1. intermetallic MgSnBi₂ (space group P4/mmm, tetragonal): PET-OMat-S (machine-learned potential) arithmetic mean of the Voigt and Reuss shear moduli 9.89 GPa, Hill-averaged Young's modulus 27.64 GPa, elastic stiffness coefficient c11 48.86 GPa, elastic stiffness coefficient c12 40.31 GPa, elastic stiffness coefficient c13 39.39 GPa, elastic stiffness coefficient c33 77.21 GPa
2. Cu₂Sc₂Ba₃O₅S₂ (space group I4/mmm, tetragonal): MACE-MPA-0 (machine-learned potential) arithmetic mean of the Voigt and Reuss shear moduli 41.36 GPa, Hill-averaged Young's modulus 106.2 GPa, elastic stiffness coefficient c11 147.3 GPa, elastic stiffness coefficient c12 84.41 GPa, elastic stiffness coefficient c13 53.27 GPa, elastic stiffness coefficient c33 93.67 GPa
3. TaWTi3C5 (space group R3m): PET-MAD-S 1.6 (machine-learned potential) arithmetic mean of the Voigt and Reuss shear moduli 164.2 GPa, Hill-averaged Young's modulus 402.4 GPa, elastic stiffness coefficient c11 454.4 GPa, elastic stiffness coefficient c12 122.0 GPa, elastic stiffness coefficient c13 156.4 GPa, elastic stiffness coefficient c33 421.7 GPa
4. CdNa₂SiSe₃Te (space group Cm, monoclinic), at 0.5 GPa: SevenNet-l3i5 (machine-learned potential) arithmetic mean of the Voigt and Reuss shear moduli 7.87 GPa, Hill-averaged Young's modulus 21.30 GPa, Poisson's ratio ν_H in the Hill approximation 0.354, longitudinal acoustic velocity (polycrystalline average) 2.930 km s⁻¹, polycrystalline shear wave velocity 1.394 km s⁻¹, Debye temperature (elastic) 153.3 K
5. Na₂GeMoN₄ (space group I4̄, tetragonal): PET-OMat-S (machine-learned potential) arithmetic mean of the Voigt and Reuss shear moduli 43.51 GPa, Hill-averaged Young's modulus 110.2 GPa, elastic stiffness coefficient c11 138.1 GPa, elastic stiffness coefficient c12 34.99 GPa, elastic stiffness coefficient c13 62.86 GPa, elastic stiffness coefficient c33 108.2 GPa
6. cesium rhodium hydride (Cs₃RhH₆) (space group Fm3̄m, cubic): PET-MAD-S 1.6 (machine-learned potential) arithmetic mean of the Voigt and Reuss shear moduli 16.25 GPa, Hill-averaged Young's modulus 39.84 GPa, Poisson's ratio ν_H in the Hill approximation 0.226, longitudinal acoustic velocity (polycrystalline average) 3.191 km s⁻¹, polycrystalline shear wave velocity 1.900 km s⁻¹, Debye temperature (elastic) 235.8 K
7. intermetallic V₂Mn₃Al (space group P4/mmm, tetragonal): PET-OMat-S (machine-learned potential) arithmetic mean of the Voigt and Reuss shear moduli 97.08 GPa, Hill-averaged Young's modulus 238.3 GPa, elastic stiffness coefficient c11 288.4 GPa, elastic stiffness coefficient c12 64.81 GPa, elastic stiffness coefficient c13 75.68 GPa, elastic stiffness coefficient c33 301.2 GPa
8. cesium rubidium potassium antimonide (Cs₄RbKSb₂) (space group P6̄2m, hexagonal): PET-OMat-S (machine-learned potential) arithmetic mean of the Voigt and Reuss shear moduli 6.96 GPa, Hill-averaged Young's modulus 16.70 GPa, elastic stiffness coefficient c11 18.25 GPa, elastic stiffness coefficient c12 5.76 GPa, elastic stiffness coefficient c13 4.36 GPa, elastic stiffness coefficient c33 17.76 GPa
9. intermetallic Au₃Pd (space group I4/mmm, tetragonal): EAM (force field) arithmetic mean of the Voigt and Reuss shear moduli 32.78 GPa, Hill-averaged Young's modulus 92.48 GPa, elastic stiffness coefficient c11 197.7 GPa, elastic stiffness coefficient c12 161.7 GPa, elastic stiffness coefficient c13 160.3 GPa, elastic stiffness coefficient c33 193.2 GPa
10. intermetallic Hf₆MoCu (space group Pmmm, orthorhombic): MACE-MPA-0 (machine-learned potential) arithmetic mean of the Voigt and Reuss shear moduli 47.11 GPa, Hill-averaged Young's modulus 125.0 GPa, Poisson's ratio ν_H in the Hill approximation 0.326, longitudinal acoustic velocity (polycrystalline average) 3.780 km s⁻¹, polycrystalline shear wave velocity 1.920 km s⁻¹, Debye temperature (elastic) 236.1 K
11. uranium cobalt antimonide (UCoSb) (space group F4̄3m, cubic): MACE-MPA-0 (machine-learned potential) arithmetic mean of the Voigt and Reuss shear moduli 60.48 GPa, Hill-averaged Young's modulus 154.9 GPa, elastic stiffness coefficient c11 232.1 GPa, elastic stiffness coefficient c12 60.61 GPa, elastic stiffness coefficient c44 47.73 GPa, Poisson's ratio ν_H in the Hill approximation 0.281
12. CaSnCl6 (space group R-3), on the lattice of CaTiCl6: PET-OMat-S (machine-learned potential) arithmetic mean of the Voigt and Reuss shear moduli 12.42 GPa, Hill-averaged Young's modulus 31.38 GPa, elastic stiffness coefficient c11 35.22 GPa, elastic stiffness coefficient c12 8.79 GPa, elastic stiffness coefficient c13 17.96 GPa, elastic stiffness coefficient c33 44.33 GPa
13. potassium tin hydride (KSnH) (space group P2₁/m, monoclinic): PET-OMat-S (machine-learned potential) arithmetic mean of the Voigt and Reuss shear moduli 7.75 GPa, Hill-averaged Young's modulus 19.41 GPa, Poisson's ratio ν_H in the Hill approximation 0.253, longitudinal acoustic velocity (polycrystalline average) 2.760 km s⁻¹, polycrystalline shear wave velocity 1.587 km s⁻¹, Debye temperature (elastic) 171.6 K
14. Ca₃BaGe₄O₁₂ (space group Pm, monoclinic): rigid-ion Morse (force field) (remark: doubtful) arithmetic mean of the Voigt and Reuss shear moduli 111.8 GPa, Hill-averaged Young's modulus 284.0 GPa, Poisson's ratio ν_H in the Hill approximation 0.270, longitudinal acoustic velocity (polycrystalline average) 7.936 km s⁻¹, polycrystalline shear wave velocity 4.454 km s⁻¹, Debye temperature (elastic) 665.5 K
15. strontium zirconium antimonide (SrZrSb₂) (space group R3̄m, rhombohedral): PET-OMAD-S (machine-learned potential) arithmetic mean of the Voigt and Reuss shear moduli 28.91 GPa, Hill-averaged Young's modulus 74.02 GPa, elastic stiffness coefficient c11 91.03 GPa, elastic stiffness coefficient c12 28.75 GPa, elastic stiffness coefficient c13 46.12 GPa, elastic stiffness coefficient c33 82.25 GPa
16. intermetallic RhCoZnAl (space group F4̄3m, cubic): MACE-MPA-0 (machine-learned potential) arithmetic mean of the Voigt and Reuss shear moduli 83.62 GPa, Hill-averaged Young's modulus 216.6 GPa, elastic stiffness coefficient c11 251.2 GPa, elastic stiffness coefficient c12 138.9 GPa, elastic stiffness coefficient c44 109.2 GPa, Poisson's ratio ν_H in the Hill approximation 0.295
17. intermetallic Pt₂Zn (space group P6₃/mmc, hexagonal): PET-OMat-S (machine-learned potential) arithmetic mean of the Voigt and Reuss shear moduli 35.10 GPa, Hill-averaged Young's modulus 99.16 GPa, elastic stiffness coefficient c11 253.9 GPa, elastic stiffness coefficient c12 201.8 GPa, elastic stiffness coefficient c13 111.8 GPa, elastic stiffness coefficient c33 341.4 GPa
18. Na5Co2S4Br (space group I4mm): PET-OMat-S (machine-learned potential) arithmetic mean of the Voigt and Reuss shear moduli 13.81 GPa, Hill-averaged Young's modulus 36.22 GPa, Poisson's ratio ν_H in the Hill approximation 0.312, longitudinal acoustic velocity (polycrystalline average) 4.252 km s⁻¹, polycrystalline shear wave velocity 2.224 km s⁻¹, Debye temperature (elastic) 264.9 K
19. Ga₂Li₂S₃Te (space group C2, monoclinic): DFT-r2SCAN arithmetic mean of the Voigt and Reuss shear moduli 21.00 GPa, Hill-averaged Young's modulus 54.02 GPa, Poisson's ratio ν_H in the Hill approximation 0.286, longitudinal acoustic velocity (polycrystalline average) 4.473 km s⁻¹, polycrystalline shear wave velocity 2.448 km s⁻¹
20. VCaAsO₆ (space group P312, trigonal): PET-MAD-S 1.6 (machine-learned potential) arithmetic mean of the Voigt and Reuss shear moduli 55.40 GPa, Hill-averaged Young's modulus 144.6 GPa, elastic stiffness coefficient c11 278.5 GPa, elastic stiffness coefficient c12 135.0 GPa, elastic stiffness coefficient c13 60.19 GPa, elastic stiffness coefficient c33 141.6 GPa
21. zinc titanium oxide (ZnTiO₃) (space group Pnma, orthorhombic): rigid-ion Morse (force field) arithmetic mean of the Voigt and Reuss shear moduli 101.9 GPa, Hill-averaged Young's modulus 254.2 GPa, Poisson's ratio ν_H in the Hill approximation 0.248, longitudinal acoustic velocity (polycrystalline average) 7.528 km s⁻¹, polycrystalline shear wave velocity 4.360 km s⁻¹, Debye temperature (elastic) 668.9 K
22. intermetallic HfMnGa (space group I4mm, tetragonal): MACE-MPA-0 (machine-learned potential) (remark: doubtful: it relaxed to a cell whose proportions differ from the given one's by over 8%) arithmetic mean of the Voigt and Reuss shear moduli 43.48 GPa, Hill-averaged Young's modulus 110.1 GPa, elastic stiffness coefficient c11 115.7 GPa, elastic stiffness coefficient c12 54.06 GPa, elastic stiffness coefficient c13 65.51 GPa, elastic stiffness coefficient c33 105.6 GPa
23. FePt2Ag (space group P4/mmm): SevenNet-0 (machine-learned potential) arithmetic mean of the Voigt and Reuss shear moduli 54.21 GPa, Hill-averaged Young's modulus 144.8 GPa, elastic stiffness coefficient c11 232.4 GPa, elastic stiffness coefficient c12 84.79 GPa, elastic stiffness coefficient c13 117.9 GPa, elastic stiffness coefficient c33 210.3 GPa
24. AlAuGeSe₄ (space group I4̄, tetragonal), on the lattice of AuAlSiSe4: MACE-MPA-0 (machine-learned potential) arithmetic mean of the Voigt and Reuss shear moduli 14.85 GPa, Hill-averaged Young's modulus 39.70 GPa, elastic stiffness coefficient c11 56.23 GPa, elastic stiffness coefficient c12 29.57 GPa, elastic stiffness coefficient c13 36.36 GPa, elastic stiffness coefficient c33 48.64 GPa
25. zirconium chromium aluminum carbide (Zr₃CrAl₂C₂) (space group P3m1, trigonal): SevenNet-0 (machine-learned potential) arithmetic mean of the Voigt and Reuss shear moduli 51.55 GPa, Hill-averaged Young's modulus 135.9 GPa, elastic stiffness coefficient c11 173.4 GPa, elastic stiffness coefficient c12 79.51 GPa, elastic stiffness coefficient c13 105.5 GPa, elastic stiffness coefficient c33 210.7 GPa
26. intermetallic RuCoPtPd (space group Pmmm, orthorhombic): PET-OMat-S (machine-learned potential) arithmetic mean of the Voigt and Reuss shear moduli 96.73 GPa, Hill-averaged Young's modulus 250.6 GPa, Poisson's ratio ν_H in the Hill approximation 0.295, longitudinal acoustic velocity (polycrystalline average) 4.938 km s⁻¹, polycrystalline shear wave velocity 2.661 km s⁻¹, Debye temperature (elastic) 366.7 K
27. KTaO3 (space group Pm-3m): PET-OMat-S (machine-learned potential) arithmetic mean of the Voigt and Reuss shear moduli 120.7 GPa, Hill-averaged Young's modulus 297.1 GPa, elastic stiffness coefficient c11 406.8 GPa, elastic stiffness coefficient c12 73.14 GPa, elastic stiffness coefficient c44 96.92 GPa, Poisson's ratio ν_H in the Hill approximation 0.231 [observed: shear modulus 124 GPa, Young's modulus 316 GPa, C11 434.4 GPa (cubic perovskite, single crystal, Brillouin scattering), C12 102.7 GPa (cubic perovskite, single crystal, Brillouin scattering), C44 109 GPa (at room temperature), Poisson's ratio 0.27]
28. YAgCuSn (space group F-43m): MACE-MPA-0 (machine-learned potential) arithmetic mean of the Voigt and Reuss shear moduli 14.23 GPa, Hill-averaged Young's modulus 40.27 GPa, elastic stiffness coefficient c11 91.53 GPa, elastic stiffness coefficient c12 72.64 GPa, elastic stiffness coefficient c44 18.73 GPa, Poisson's ratio ν_H in the Hill approximation 0.415
29. niobium nickel silicide (NbNiSi) (space group P4/nmm, tetragonal): SevenNet-0 (machine-learned potential) arithmetic mean of the Voigt and Reuss shear moduli 42.79 GPa, Hill-averaged Young's modulus 119.7 GPa, structural energy difference relative to the Pnma form 8.99 meV atom⁻¹, Poisson's ratio ν_H in the Hill approximation 0.399, longitudinal acoustic velocity (polycrystalline average) 5.928 km s⁻¹, polycrystalline shear wave velocity 2.433 km s⁻¹
30. lead cadmium tin telluride (Pb₂CdSnTe₄) (space group R3m, rhombohedral): PET-OMat-S (machine-learned potential) arithmetic mean of the Voigt and Reuss shear moduli 9.90 GPa, Hill-averaged Young's modulus 26.73 GPa, elastic stiffness coefficient c11 46.71 GPa, elastic stiffness coefficient c12 28.83 GPa, elastic stiffness coefficient c13 21.00 GPa, elastic stiffness coefficient c33 37.51 GPa
31. CaZnGe2O6 (space group R-3): DFT-PBEsol arithmetic mean of the Voigt and Reuss shear moduli 58.77 GPa, Hill-averaged Young's modulus 151.0 GPa, elastic stiffness coefficient c11 285.2 GPa, elastic stiffness coefficient c12 102.7 GPa, elastic stiffness coefficient c13 38.08 GPa
32. silver zinc indium selenide (AgZn₂InSe₄) (space group Pm, monoclinic): DFT-r2SCAN arithmetic mean of the Voigt and Reuss shear moduli 18.23 GPa, Hill-averaged Young's modulus 49.31 GPa, Poisson's ratio ν_H in the Hill approximation 0.352, longitudinal acoustic velocity (polycrystalline average) 3.813 km s⁻¹, polycrystalline shear wave velocity 1.821 km s⁻¹, Debye temperature (elastic) 207.8 K